Simulation summary

| compound | space group | case | method | remark | result | lab value |
|---|---|---|---|---|---|---|
| InGa2Al2P5 | Imm2, orthorhombic | -1.2% biaxial strain in the (010) plane | revTPSS | - | theoretical min. direct gap 1.330 eV | - |
| CuAu-ordered GaP0.5As0.5 | - | - | PBE+D3 | - | volume 22 Å³ per atom | - |
| CsCl-type RuTi | - | - | revPBE | - | theoretical band gap Eg 0.0 eV | band gap 0 eV (B2, a metal, no gap) |
| MgB2 | P6/mmm, hexagonal | on the lattice of HoB2 | DFT (PBEsol) | - | mean density of states in a window of roughly ±0.2 eV centred on EF 0.263 states/eV per atom; mean Fermi speed 7.868 10⁵ m/s | - |
| Sr4AgCuO8 | C2/m, monoclinic | -3% biaxial strain in the (001) plane | MACE-MPA-0 (machine-learned potential) | - | volume 14 Å³ per atom | - |
| HfWB | P3m1, trigonal | on the lattice of HfWC | PET-OMat-S (machine-learned potential) | - | elastic stiffness constant C44 83.10 GPa; Hill-averaged Poisson ratio 0.335; longitudinal wave speed cL in a polycrystal 4.894 km/s; shear sound speed (polycrystalline) 2.438 km/s; ΘD (elastic) 336.7 K | - |
| BaAl2B2O7 | R32, rhombohedral | +3% biaxial strain in the (0001) plane, other dimensions held | DFT (PBEsol) | without LO-TO splitting | top zone-centre optical mode 1217 cm⁻¹ | - |
| GaB2P3 | P3m1, trigonal | - | DFT (PBEsol) | - | volume 14 Å³ per atom | - |
| SrCaRu2O6 | I-42m, tetragonal | -1.2% biaxial strain in the (001) plane | DFT (PBE) | - | volume 12 Å³ per atom | - |
| TaSF2 | P4/mmm, tetragonal | +1% biaxial strain in the (001) plane | DFT-LDA | - | volume 19 Å³ per atom | - |
| Ge4SSe2Te | Pm | +1.2% uniaxial strain along [100] | rev-vdW-DF2 | doubtful | electron effective mass 0.24 m_e | - |
| CoPdNi | P3m1, trigonal | - | DFT (PBEsol) | - | volume 12 Å³ per atom | - |
| Bi2Mn2Ga2O9 | Pbam, orthorhombic | - | PBE+U | - | magnetic moment per atom 0.0 μB per atom | - |
| h-ScN | - | - | PET-MAD-S 1.6+D3(BJ) (machine-learned potential) | - | B0 160 GPa | ScN (Fm-3m): bulk modulus 221 GPa (powder, synchrotron XRD in a diamond anvil cell to 53.9 GPa) |
| GeTa2C2Sn | P3m1, trigonal | -1% biaxial strain in the (0001) plane | DFT-LDA | - | volume 16 Å³ per atom | - |
| Mn3Co4 | R-3m, rhombohedral | - | PET-OMat-S (machine-learned potential) | - | wavenumber of the lowest-lying optical phonon at the Brillouin zone centre (negative if imaginary) 83.12 cm⁻¹ | - |
| AlBNAs | P-6m2, hexagonal | +1% biaxial strain in the (0001) plane, other dimensions held | PBE+D3 | - | electron effective mass 0.25 m_e | - |
| ScGaO3 | P63/mmc, hexagonal | +2.4% biaxial strain in the (11-20) plane | HSE06 hybrid DFT | - | theoretical min. direct gap 4.524 eV | - |
| PtAgPb | Imma, orthorhombic | - | DFT (PBE) | - | mean density of states in a window of roughly ±0.2 eV centred on EF 0.635 states/eV per atom | - |
| MnFePtPd | Cmmm, orthorhombic | +2% biaxial strain in the (001) plane, other dimensions held | SevenNet-0 (machine-learned potential) | doubtful: it relaxed to a cell whose proportions differ from the given one's by over 8% | strain-induced change in total energy 17.22 meV per atom; mean in-plane stress σ∥ (positive = tensile) 8.444 GPa | - |
| rock-salt SnTe | Fm-3m | - | PW91 | - | VRH shear modulus G 27.66 GPa; modulus of elasticity (Hill average) 67.87 GPa; elastic stiffness constant C11 116.8 GPa; elastic stiffness constant C12 3.71 GPa; elastic stiffness constant C44 16.38 GPa; Hill-averaged Poisson ratio 0.227 | shear modulus 19.7 GPa (ultrasonic pulse echo), Young's modulus 51.2 GPa (ultrasonic pulse echo), C11 109.3 GPa (cubic, 293 K), C12 2.1 GPa (298 K), C44 11.72 GPa (298 K), Poisson's ratio 0.267 (isotropic average of measured elastic constants) |
| CsVAs2Te7 | C2 | - | MACE-MPA-0 (machine-learned potential) | - | enthalpy of formation -0.2 eV atom⁻¹ | - |
| rutile HfO2 | P42/mnm | - | CHGNet 0.3.0 (machine-learned potential) | - | volume 13 Å³ per atom | HfO2 (P21/c): volume 11.53 Å³/atom (diffraction) |
| Rb2AgSb | Cmcm, orthorhombic | +1.6% biaxial strain in the (100) plane, other dimensions held | DFT (PBEsol) | - | electron effective mass 0.26 m_e | - |